Q: What does HISS give for Co3RuAl2 (Cm) (on the lattice of Co3NiAl2) (remark: doubtful: the cell isn't fully relaxed)?
A: The theoretical band gap is 0.00 eV.

Task: estimate the HSE result for Cu2HgSiSSe3 (Cm).
Answer: theoretical band gap 1.17 eV

Q: What does r2SCAN0 give for GeAs4STe6 (P-3m1) (+0.5% biaxial strain in the (0001) plane)?
A: The theoretical band gap is 1.02 eV.

Task: estimate the GGA-PBEsol result for IrPdNi4Ge4Si2 (I4mm) (+0.8% biaxial strain in the (100) plane).
Answer: theoretical band gap 0.00 eV

Q: What does r2SCAN+D3(BJ) give for C26H20N2O4Se4 (C2/c) (on the lattice of C26H20N2O4S4)?
A: The theoretical band gap is 1.04 eV.

Experiment gives unstrained Mg2SiO4 (forsterite, Pnma) a band gap of 8.7 eV (300 K, normal-incidence specular reflectance).
Task: estimate the HSE result for Mg2SiO4 (P-3m1) (-2.25% uniaxial strain along [1-100], other dimensions held).
Answer: theoretical band gap 6.78 eV

Q: What does HSE give for Sc3N (R-3c) (-1.5% biaxial strain in the (10-10) plane)?
A: The theoretical band gap is 0.00 eV.

In the lab, MoSe2 (P-6m2) shows an optical gap of 1.56 eV (film, 1 layer, micro-photoluminescence peak).
Task: estimate the mTASK result for MoSe2 (P-6m2) (at 0.5 GPa).
Answer: theoretical band gap 1.74 eV

Task: estimate the DD-RSH-CAM result for B8P6SbAs (Amm2) (-1.2% uniaxial strain along [001]).
Answer: theoretical band gap 1.63 eV

Q: What does HSE give for BaCaTi2O6 (Pmm2) (on the lattice of BaSrTi2O6)?
A: The theoretical band gap is 3.79 eV.

Task: estimate the HSEsol result for BaCaCuZn4Ge3 (P-4m2).
Answer: theoretical band gap 0.00 eV

Task: estimate the r2SCANh result for BaLaCuS2Se (Cmcm).
Answer: theoretical band gap 2.15 eV